Q: What does r2SCAN give for monoclinic Cu₄Zn₂SnGeSeS₃Te₄ in No. 8?
A: The density is 5.505 g/cm³, the mean distance to the nearest neighbour is 2.400 Å, the lattice constant a is 11.48 Å, the lattice constant b is 8.215 Å, the lattice constant c is 8.069 Å and the β of the conventional cell is 90.05 °.

Q: What does PBEsol give for a (1 0 0)-oriented surface of tetragonal BaRh₂GaAs in No. 107 (8.4 Å film)?
A: The surface energy is 1.16 J/m².

Task: estimate the PET-OMAD-S (machine-learned potential) result for trigonal GeSi₃C₃Sn in No. 156.
Answer: elastic constant C44 77.13 GPa, Poisson's ratio (Hill average) 0.261 and Vickers hardness (empirical estimate) 11.88 GPa

Q: What does SevenNet-0 (machine-learned potential) give for orthorhombic HfSc₂PdCu₂Zn₃ in No. 38?
A: The shear modulus (Hill average) is 21.34 GPa, the Young's modulus (Hill average) is 59.91 GPa, the highest zone-centre vibration of the computed cell is 182.0 cm⁻¹, the energy of mixing from Hf3PdCu2Zn3 and Sc3PdCu2Zn3 in the P-62m structure is -2.591 meV/atom, the Poisson's ratio (Hill average) is 0.404 and the longitudinal speed of sound in a polycrystal is 4.137 km/s.

Task: estimate the HSE06 result for orthorhombic Zr₂CoSi in No. 26.
Answer: density of states within about 0.4 eV of the Fermi level 0.622 states/eV per atom

Task: estimate the PBEsol result for the point defect Ba_Ca in orthorhombic CaTi₂O₄ in No. 63 (25% Ba).
Answer: density of states within about 0.4 eV of the Fermi level 0.418 states/eV per atom

Task: estimate the HSEsol result for monoclinic Mn₃Fe₉CoNi₂ in No. 8.
Answer: net moment 2.58 μB per atom

Task: estimate the r2SCAN result for the point defect Si_Ge in cubic Ti₄Co₇Ge₆ in No. 229 (1 in 12).
Answer: lattice constant a 7.578 Å, mean distance from the doped site to its 5 nearest neighbours 2.300 Å and change in volume per atom -0.496 %

Q: What does rev-vdW-DF2 give for a neutral La vacancy (next to 3 S and 3 Te) in La8AsTe4S3 in R-3m (32-atom cell)?
A: The density of states within about 0.4 eV of the Fermi level is 0.419 states/eV per atom.

Q: What does PBEsol give for Na substituting for Ge (site 2 of 2) in Ge3N4 in P31c (1 in 12)?
A: The net spin moment of the cell is 3 μB and the largest spin moment on one atom is 0.477 μB.

Task: estimate the r²SCAN+rVV10 result for the (110) surface of Ti2WRh in P4/mmm (4.4 Å film).
Answer: surface energy 2.77 J/m²

Q: What does BEEF-vdW give for a (0 1 0)-oriented surface of monoclinic Pd₆ZnIn₅ in No. 12 (13.7 Å film) (remark: doubtful: it includes the strain energy of another functional's geometry)?
A: The surface energy is 0.70 J/m².

Task: estimate the r2SCAN result for the point defect Tiᵢ× in monoclinic NaZr₂TiF₁₁ in No. 12 (30-atom cell) (remark: doubtful).
Answer: largest shift of a host atom 1.415 Å

Q: What does r²SCANh give for the point defect Mg_Ge in cristobalite-like germanium diselenide in No. 122 (10% Mg) (remark: doubtful: the cell's symmetry or starting geometry may have kept it from a lower structure)?
A: The calculated widest gap near the Fermi level is 1.663 eV, the calculated gap between filled and empty levels is 0.000 eV, the net spin moment of the cell is 0.250 μB and the largest spin moment on one atom is 0.035 μB.
In the lab, undoped GeSe2 (amorphous) shows an optical gap of 2.18 eV (298 K, Tauc gap).

Q: What does HSE06 give for Te substituting for Sb in chalcopyrite ZnGeSb2 in I-42d (1 in 16)?
A: The substitution energy is 0.42 eV.

Task: estimate the PBEsol result for a neutral O interstitial in CaInVF6 in P312 (27-atom cell).
Answer: calculated widest gap near the Fermi level 1.277 eV and calculated gap between filled and empty levels 0.000 eV

Task: estimate the DD-RSH-CAM result for trigonal cesium scandium molybdate in No. 164.
Answer: calculated widest gap near the Fermi level 7.475 eV and calculated gap between filled and empty levels 7.475 eV

Task: estimate the PET-OMat-S+D3(BJ) (machine-learned potential) result for the point defect Sn_Si (site 2 of 4) in triclinic RuSi₄P₄ in No. 1 (1 in 16).
Answer: substitution energy 0.91 eV

Task: estimate the HSE06 result for a (1 0 0)-oriented surface of tetragonal Y₂Au₂Pb in No. 136 (7.9 Å film) (remark: doubtful: it includes the strain energy of another functional's geometry).
Answer: surface energy 1.15 J/m²

Q: What does HSE06 give for the (100) surface of SrAu2Zn2 in I4/mmm (4.2 Å film)?
A: The density of states within about 0.2 eV of the Fermi level is 0.364 states/eV per atom.

Q: What does PBEsol give for the (001) surface of MgZrSb in I4/mmm (7.4 Å film)?
A: The density of states within about 0.2 eV of the Fermi level is 0.544 states/eV per atom.

Q: What does HSE06 give for a (1 0 0)-oriented surface of orthorhombic SrZn₂Al₅ in No. 71 (10.4 Å film) (remark: doubtful: it includes the strain energy of another functional's geometry)?
A: The surface energy is 0.73 J/m².

Task: estimate the HSEsol result for a freestanding sheet of Hf₂SnS₅Se.
Answer: calculated widest gap near the Fermi level 1.573 eV and calculated gap between filled and empty levels 1.573 eV

Task: estimate the r2SCAN result for NaTaO3 in R3c.
Answer: static permittivity 90.8
In the lab, NaTaO3 (Pnma) shows a static permittivity of 113.8 (polycrystal, microwave measurement at 3.52 GHz).